DFT results

Ba3CaNb2O9 in P-3m1; r2SCANh; calculated band gap E$_g$ 4.2 eV
InAlSb$_2$ in No. 122; r2SCAN+rVV10; calculated band gap E$_g$ 1.1 eV
AgZn$_2$InTe$_4$ in No. 82; hybrid DFT (HSE06); calculated band gap E$_g$ 1.3 eV
TlUO$_3$ in No. 221; hybrid DFT (HSE06); calculated band gap E$_g$ 3.6 eV
Tl$_3$AsSe$_4$ in No. 62; HSEsol; calculated band gap E$_g$ 1.3 eV
ScSeS in No. 12; hybrid DFT (HSE06); calculated band gap E$_g$ 1.8 eV
SrB$_2$O$_4$ in No. 60; hybrid DFT (HSE06); calculated band gap E$_g$ 6.8 eV
Ca3In2O6 in Pbam; hybrid DFT (HSE06); calculated band gap E$_g$ 3.4 eV
SrCa(O$_2$)$_2$ in No. 123; DFT (r2SCAN); calculated band gap E$_g$ 3.5 eV
In5SnSb3Te in P1; hybrid DFT (HSE06) (remark: without spin-orbit coupling); calculated band gap E$_g$ 0.2 eV
SrBiSe2F in P4/nmm; hybrid DFT (HSE06); calculated band gap E$_g$ 1.0 eV
double perovskite NaLaMgWO$_6$ in No. 12; hybrid DFT (HSE06); calculated band gap E$_g$ 4.6 eV
CdSiAsP in I212121; hybrid DFT (HSE06); calculated band gap E$_g$ 1.9 eV
Na$_2$PdO$_2$ in No. 71; HSE06+D3; calculated band gap E$_g$ 3.2 eV
B-type Dy$_2$O$_3$; r2SCAN0 (remark: 4f levels left out); calculated band gap E$_g$ 6.7 eV [measured: Dy2O3 (Ia-3): band gap 5.0 eV]
β-WB; DFT (r2SCAN); calculated band gap E$_g$ 0.0 eV [measured: band gap 0 eV (a metal, no gap)]
SrO$_3$ in No. 113; rev-vdW-DF2; calculated band gap E$_g$ 2.3 eV
AuPb4 in Ccce; DFT (r2SCAN); calculated band gap E$_g$ 0.0 eV
tetragonal SrSnO3 in I4/mcm; r2SCANh; calculated band gap E$_g$ 3.5 eV [measured: SrSnO3 (Pnma): optical gap 4.1 eV (roughly, an indirect gap, at an unstated temperature)]
Y$_7$Cu$_2$Te$_2$ in No. 44; hybrid DFT (HSE06); calculated band gap E$_g$ 0.0 eV
GaF$_3$ in No. 167; DFT (r2SCAN); calculated band gap E$_g$ 6.2 eV [measured: band gap 9.8 eV]
MgHg$_4$Te$_5$ in No. 119; HSEsol; calculated band gap E$_g$ 0.5 eV
ScMoGe in No. 189; DFT (r2SCAN); calculated band gap E$_g$ 0.0 eV
Mg$_5$Se$_4$S in No. 71; hybrid DFT (HSE06); calculated band gap E$_g$ 2.7 eV